## ZnNaAs(100) surface in P4/nmm, against: CdTe
r²SCAN+rVV10 results
semilocal ionisation potential IP = E_vac − EV: 3.96 eV
semi-local DFT electron affinity (EA): 3.01 eV

## Co3La4O9(100) surface in Pnma
r2SCAN meta-GGA results
E_surf: 0.92 J m-2

## 1T-PtTe2(0001) surface
vdW-DF-cx results
E_surf: 0.34 J m-2

## Ga4Ti2Y in I4/mmm
r2SCAN meta-GGA results
cell volume per atom: 17.7 Å3/atom
measured: volume = 17.65 Å³/atom (diffraction)

## SnIrTb in P-62m
r2SCAN meta-GGA results
remark: 4f moments left out
magnetization M: 0.00 Bohr magnetons per atom

## SnAgCe in P6_3mc
r2SCAN meta-GGA results
magnetization M: 0.00 Bohr magnetons per atom

## YMgGa in P-62m
r²SCAN, at 300 K with vibrations results
equilibrium volume at room temperature (r2SCAN + phonons): 22.78 Å3/atom
measured: volume = 22.47 Å³/atom (293 K, diffraction)

## K3SiNO3F6 in P6_3/mmc
r²SCAN+rVV10 results
separation between the STH level and the top of the valence band: 1.98 eV
stabilisation energy of the self-trapped hole relative to the delocalised hole: 0.89 eV

## Al4NiY2Si2 in I4/mmm
r2SCAN meta-GGA results
modulus of elasticity in shear: 72 GPa
E: 174 GPa

## Pb2SiSe4 in P2_1/c
r²SCAN+rVV10 results
theoretical density: 6.34 g/cm³
formation energy with respect to competing phases: -16 meV atom⁻¹
E_coh per atom: 3.73 eV/atom

## Hf3PSe3 in I4_132
r²SCAN+rVV10 results
modulus of elasticity in shear: 62 GPa
E: 149 GPa

## UBa2O3N in Immm
r2SCAN meta-GGA results
calculated E_gap: 1.39 eV